DFT results

crystal	symmetry	case	functional	remark	cell volume per atom [A^3/atom]	observed
orthorhombic Hf₂TiVO₈	Pmmn, No. 59	-	SevenNet-l3i5 (machine-learned potential)	-	11.6	-
InAl4PSb4	I-4	at 1 GPa	PET-OMat-S (machine-learned potential)	-	28.5	-
monoclinic C₁₀H₁₈	P2₁/c, No. 14	at 1 GPa	r²SCAN+D3(BJ)	-	6.7	C10H18 (P21/c) at ambient pressure: volume = 7.68 Å³/atom (100 K, diffraction)
Cr2CdC	Cm	spins parallel	DFT-PBEsol	-	12.0	-
monoclinic Pb₂BiNbO₆	C2/m, No. 12	-	MACE-MPA-0 (machine-learned potential)	-	15.6	-
Zr2TiZn3	P4/mmm	-	SevenNet-l3i5 (machine-learned potential)	doubtful: it relaxed to a cell whose proportions differ from the given one's by over 8%	17.7	-
tetragonal MgMn₂Pt₉	P4/mmm, No. 123	-	DFT (r2SCAN)	-	15.0	-
rhombohedral Cd₂BiSbO₆	R3̄, No. 148	-	MACE-MPA-0 (machine-learned potential)	-	14.2	-
monoclinic LaY₂Co₄Ga₂	C2/m, No. 12	-	DFT-PBEsol	-	17.4	-
tetragonal SmCoSi	P4/nmm, No. 129	at 6 GPa	SevenNet-0 (machine-learned potential)	-	17.0	-
InGaAl5Sb7	R3m	-	PET-OMat-S (machine-learned potential)	-	31.0	-
monoclinic BaPdRhGe₂	C2, No. 5	-	DFT-PBEsol	-	20.9	-
orthorhombic HfTa₂VO₈	C222, No. 21	at 3 GPa	MACE-MPA-0 (machine-learned potential)	-	13.2	-
tetragonal Pd₅ZnBi	P4/mmm, No. 123	-	DFT (r2SCAN)	-	17.1	-
Ru7Co	Fm-3m	-1.6% biaxial strain in the (001) plane	DFT (LDA)	-	12.6	-
Ta2O5	C2/m	+2.4% uniaxial strain along [001]	DFT (r2SCAN)	doubtful: it relaxed to a cell whose proportions differ from the given one's by over 8%	17.8	unstrained Ta2O5 (Pmmm): volume = 12.73 Å³/atom (diffraction)
cubic CsInCl₃	Pm3̄m, No. 221	-	DFT-PBEsol	-	30.7	-
monoclinic KVTe₂O₈	C2/m, No. 12	-	DFT (r2SCAN)	-	16.1	-
Sr3Zn	P4/mmm	-	vdW-DF2	-	42.9	-
cubic BaSrTi₂O₆	Fm3̄m, No. 225	-	DFT-PBEsol	-	12.3	-
cubic Ru₂CoSn	F4̄3m, No. 216	-	PET-OMat-S (machine-learned potential)	-	15.0	-
trigonal In₃N₂Sb	P31m, No. 157	-1% uniaxial strain along [0001]	DFT (r2SCAN)	-	20.9	-
triclinic C₅H₃ClN₂O₂	P1, No. 1	-	rVV10	-	11.2	volume = 11.50 Å³/atom (100 K, diffraction)
tetragonal Rb₂VCl₂Br₄	I4/mmm, No. 139	spins parallel	DFT-PBEsol	-	29.2	-
monoclinic LuWN₃	C2/m, No. 12	-	DFT (r2SCAN)	-	13.9	-
orthorhombic V₃AlN	Cmcm, No. 63	-	DFT-PBEsol	-	11.8	-
monoclinic BaSbS₂F	P2₁/c, No. 14	-	r²SCAN+D3(BJ)	-	25.4	-
trigonal InGa₂Sb₃As₆	P3m1, No. 156	-	r²SCAN+D3(BJ)	-	28.7	-
tetragonal ScMnGe	P4/nmm, No. 129	-	DFT (LDA)	-	15.5	-
rhombohedral Mg₂Fe₃Ga	R3̄m, No. 166	-	MS-PBEl	-	14.8	-
orthorhombic MnPd₃Ag₄	Immm, No. 71	no spin	DFT-PBEsol	-	15.1	-
hexagonal Mn₆ZnGe	P6̄m2, No. 187	-	PET-OMat-S (machine-learned potential)	-	12.0	-